Calculated properties

compound	symmetry	system	method	remark	result	measured
HfZrTi₂N₄	Cmmm	+3% biaxial strain in the (001) plane	PET-OMAD-S (machine-learned potential)	-	strain energy Es 27.59 meV per atom; mean biaxial stress (tension positive) 13.28 GPa	-
LuGa₂AlS₆	R3	-	SevenNet-l3i5+D3(BJ) (machine-learned potential)	without LO-TO splitting	highest phonon wavenumber at q = 0 (without LO–TO splitting) 376 1/cm	-
MnFe	P4/mmm	-1.5% biaxial strain in the (100) plane	DFT (PBEsol)	doubtful	c 3.378 Å; density ρ 9.318 g cm⁻³; mean NN distance 2.388 Å; shortest Mn nearest-neighbour distance 2.388 Å; first-shell Mn bond distance (max.) 2.447 Å; lattice strain Δd/d0 of the (100) planes 0.929 %	-
Bi₃NiO₆	P31c	-	PBE+U	-	maximum local spin moment 1.760 μB	-
Li₃PS₄ (lithium thiophosphate)	I4̄2m	-	optB88-vdW	without LO-TO splitting	highest phonon wavenumber at q = 0 (without LO–TO splitting) 507 1/cm	-
CsRbSnF₆	P3m1	-	PET-MAD-S 1.6 (machine-learned potential)	-	C44 14.58 GPa; isotropic Poisson ratio (VRH) 0.279; longitudinal wave velocity of the polycrystalline aggregate 3.178 km/s; transverse elastic wave velocity in the polycrystal 1.759 km/s; θD from elastic constants 222.4 K	-
Dy₂NdFe₉Al₆	P6/mmm	-	DFT (PBE)	-	formation enthalpy -0.3 eV/atom	-
Ni₂AgSn	F4̄3m	-	DFT (PBE)	-	density of states within about 0.2 eV of the Fermi energy 0.632 states/eV per atom; mean magnitude of the group velocity on the Fermi surface 5.635 10⁵ m/s; direction-averaged Drude plasma frequency 6.085 eV; direction-averaged resistivity scaling figure of merit (ρ0λ) 7.881 10⁻¹⁶ Ω m²	-
ordered W₀.₃₇₅Mo₀.₆₂₅N	P6̄m2	at 4 GPa	DFT (r2SCAN)	-	theoretical Eg 0.0 eV	-
monoclinic ZrO2	P21/c	+2.25% biaxial strain in the (001) plane, other dimensions held	HSE06@PBE	-	theoretical direct band gap 5.606 eV	unstrained ZrO2 (monoclinic, P21/c): smallest direct gap = 5.3 eV (electron energy loss spectroscopy)
DyNi₄B₄	P4₂/nmc	-	DFT (PBE)	-	atomic volume 10 Å³/atom	-
monoclinic silver orthovanadate	-	-	PBE+U	-	maximum local spin moment 0.000 μB	-
ordered Sn₀.₂₅Si₀.₇₅O₂	P3	-	SevenNet-0 (machine-learned potential)	without LO-TO splitting	highest phonon wavenumber at q = 0 (without LO–TO splitting) 1177 1/cm	-
CaCu5-type lanthanum pentanickel	-	-	DFT (PBEsol)	-	formation enthalpy -0.3 eV/atom	formation enthalpy = -161.4 kJ/mol (298 K, Al solution calorimetry)
ordered HgSe₀.₅Te₀.₅	R3m	+2% biaxial strain in the (10-10) plane	MACE-MPA-0+D3(BJ) (machine-learned potential)	-	strain energy Es 4.361 meV per atom; mean biaxial stress (tension positive) 1.077 GPa	-
AlBPSb	R3m	on the lattice of GaBPSb	PET-OMAD-S (machine-learned potential)	-	minimum optical phonon frequency ω_min at the Γ point (imaginary modes negative) 95.34 1/cm	-
NaInSe2	R-3m	+2.4% uniaxial strain along [1-100]	DFT (PBEsol)	-	cell length a 4.038 Å; c 20.77 Å; density ρ 5.101 g cm⁻³; mean NN distance 2.820 Å; shortest Na nearest-neighbour distance 3.012 Å; first-shell Na bond distance (max.) 3.023 Å	unstrained NaInSe2 (CsCl2I type, R-3m): a = 3.972, c = 20.89 Å
ordered Hf₀.₅Ti₀.₅O₂	P2₁/c	-	WC	-	direction-averaged hole mass mh (harmonic mean) 2.524 m_e	-
Ga₄As₃Bi	Pmm2	-1.5% biaxial strain in the (001) plane	DFT (r2SCAN)	-	density of states within about 0.2 eV of the Fermi energy 0.008 states/eV per atom; strain energy Es 4.018 meV per atom; mean biaxial stress (tension positive) -1.691 GPa	-
ordered In₀.₅Ga₀.₅Se	P3̄m1	-	GW (G0W0@PBE)	-	theoretical Eg 1.2 eV	-
PbSi₂	C2/m	-	MACE-MPA-0 (machine-learned potential)	-	atomic volume 26 Å³/atom	-
YNi₂Si₂	I4/mmm	at 8 GPa	DFT (PBEsol)	-	density of states within about 0.2 eV of the Fermi energy 0.590 states/eV per atom	-
Ni₄MnCu₃	I4/mmm	-	MACE-MPA-0 (machine-learned potential)	-	atomic volume 12 Å³/atom	-
ordered PbSe₀.₅Te₀.₅	-	atomically thin sheet	rev-vdW-DF2	-	mean NN distance 2.969 Å; out-of-plane distance between the outermost atoms 9.498 Å; cell length a 4.478 Å; cell length b 4.548 Å; average first-shell bond length around the Pb site 2.994 Å	-
KNaH₄N₂	Pm	at 3 GPa	HSE06@PBE	-	theoretical Eg 3.5 eV	-
ordered Sn₀.₄Si₀.₆	Imm2	-	GFN1-xTB (tight binding)	-	atomic volume 26 Å³/atom	-
B2 IrAl	Pm3̄m	-	DFT (PBE)	without LO-TO splitting	highest phonon wavenumber at q = 0 (without LO–TO splitting) 280 1/cm	-
BaCaZr₂O₆	Fm3̄m	-	MACE-MPA-0+D3(BJ) (machine-learned potential)	without LO-TO splitting	highest phonon wavenumber at q = 0 (without LO–TO splitting) 818 1/cm	-
Al2BN3	-	sheet, -2% biaxial strain in its plane	DFT (PBEsol)	-	strain energy Es 24.87 meV per atom; mean in-plane 2D stress (positive = tensile) -5.621 N/m	-
ordered Si₁.₅Ge₀.₅C	Imm2	+0.8% uniaxial strain along [100]	PET-MAD-S 1.6 (machine-learned potential)	-	atomic volume 13 Å³/atom	-
1T-niobium disulfide	-	-	rVV10	-	atomic volume 20 Å³/atom	-
Pb₂BiNbO₆	Pmm2	-	PBE0@PBE	-	theoretical Eg 3.0 eV	-